Calculated properties

Compound	Symmetry	System	Theory	Result	observed
rhombohedral Cd2Zn3SSe4	R3m	-	PET-OMat-S (machine-learned potential)	shear modulus (Hill average) 21.81 GPa; Young's modulus (Hill average) 57.36 GPa; elastic constant C11 84.15 GPa; elastic constant C12 35.79 GPa; elastic constant C13 32.16 GPa; elastic constant C33 97.14 GPa	-
RbLa2TlSe4	P-6m2	-	GGA-PBEsol	elastic constant C13 24.38 GPa; elastic constant C33 56.85 GPa; elastic constant C44 19.64 GPa; Poisson's ratio (Hill average) 0.282; longitudinal speed of sound in a polycrystal 3.290 km/s; transverse speed of sound in a polycrystal 1.814 km/s	-
tetragonal Ta5Fe	P4/mmm	-	PET-OMat-S (machine-learned potential)	bulk modulus 194 GPa	-
trigonal Li2TeBr6	P-31m	-	r2SCAN+D3(BJ)	volume 27.5 Å³ per atom	-
Ta2GaC MAX phase	-	-1.2% axial strain in the [1-100] direction	GGA-PBEsol	lowest optical phonon at the zone centre (negative if imaginary) 62.90 cm⁻¹	-
tetragonal Al2GeTe	I-42d	under +1.5% shear between [100] and [001]	HSE	theoretical smallest direct gap 1.611 eV	-
orthorhombic Zr3W	Immm	-	WC	theoretical band gap 0.00 eV	-
MoP2	Cmc21	-	r²SCAN	lattice constant a 3.163 Å; lattice constant b 11.20 Å; lattice constant c 5.001 Å; density 5.922 g/cm³; mean distance to the nearest neighbour 2.267 Å; shortest distance from Mo to its first shell of neighbours 2.481 Å	a = 3.145, b = 11.184, c = 4.984 Å (X-ray powder diffraction, on the paper's own axes)
tetragonal platinum	I4/mmm	-	GGA-PBEsol	volume 15.2 Å³ per atom	Pt (Fm-3m): volume 15.09 Å³/atom (diffraction)
Hf2Ta3MoC6	P-3m1	-	r²SCAN	volume 11.4 Å³ per atom	-
Mg2La2Pd	I4/mmm	-	BEEF-vdW	lowest optical phonon at the zone centre (negative if imaginary) 42.12 cm⁻¹	-
monoclinic In2AlGaP2Sb2	Cm	-2.4% biaxial strain in (010), no Poisson relaxation	r²SCAN	energy relative to the unstrained cell 15.28 meV/atom; mean in-plane stress, positive in tension -3.946 GPa	-
monoclinic B5P2AsBi2	C2	20 GPa	evGW0@r2SCAN	theoretical band gap 1.53 eV	-
monoclinic PbZnBr2I2	C2/m	-	rVV10	mean electron effective mass 0.34 electron masses	-
PtAlSi	P4/nmm	-	GGA-PBEsol	resistivity at 300 K 13.5 μΩ cm	-
monoclinic Ba2HgBiSb	P21/m	-	PET-OMAD-S (machine-learned potential)	elastic Debye temperature 129.1 K	-